## In₄ScAlN₆ [P3m1, #156], 5 GPa
DFT-HSE06 results
theoretical minimum direct band gap: 1.844 eV

## ordered Mo₀.₅W₀.₅SSe [P-6m2, #187]
DFT (LDA) results
electron effective mass m*: 0.49 m₀

## HfSi₂Ge₃ [Cm, #8]
PET-OMAD-S (machine-learned potential) results
formation enthalpy: 0.0 eV atom⁻¹

## α-NaVO3 [C2/c], +0.5% biaxial strain in the (100) plane
DFT-PBEsol results
unit-cell edge length a: 10.62 Å
lattice parameter b: 9.590 Å
cell length c: 5.928 Å
density: 2.857 g/cm^3
average distance from each atom to its closest neighbor: 1.816 Å
minimum distance from O to its nearest neighbors: 1.642 Å
measured: NaVO3 (C2/c): a = 10.543, b = 9.458, c = 5.876 Å (powder XRD, on the paper's own axes); unstrained NaVO3 (α, monoclinic, C2/c): density 2.91 g/cm³ (single crystal, directly measured)

## Sn₃As₄ [P6₃/m, #176]
DFT (LDA) results
formation enthalpy: 0.2 eV atom⁻¹

## Y3Sc3InN7 [R3m], -1.5% biaxial strain in the (0001) plane
DFT-PBEsol results
energy relative to the unstrained structure: 7.965 meV/atom
mean in-plane stress σ∥ (positive = tensile): -6.628 GPa

## ilmenite CdSnO₃ [R-3, #148], biaxially strained by +3% in the (11-20) plane
PET-MAD-S 1.6 (machine-learned potential) results
energy relative to the unstrained structure: 14.90 meV/atom
mean in-plane stress σ∥ (positive = tensile): 5.919 GPa

## NiAg2In [P3m1], at 6 GPa
DFT-PBEsol results
volumetric strain: -4.824 %

## TiMoTe₄ [P-6m2, #187]
rVV10 results
formation enthalpy: -0.3 eV atom⁻¹

## Te [C2/m, #12]
PET-MAD-S 1.6 (machine-learned potential) results
relative energy E_rel (reference: P3221 structure): 56.14 meV/atom

## SnGe3Se4 [P-1]
rev-vdW-DF2 results
electron effective mass m*: 0.22 m₀

## Ag [C2/m, #12], biaxially strained by -1.2% in the (001) plane
SCC-DFTB (tight binding) results
near-Fermi-level density of states (DOS, window half-width ≈ 0.2 eV): 0.336 states/eV per atom
Fermi velocity averaged over the Fermi surface: 11.70 10⁵ m/s
energy relative to the unstrained structure: 0.855 meV/atom
mean in-plane stress σ∥ (positive = tensile): -0.584 GPa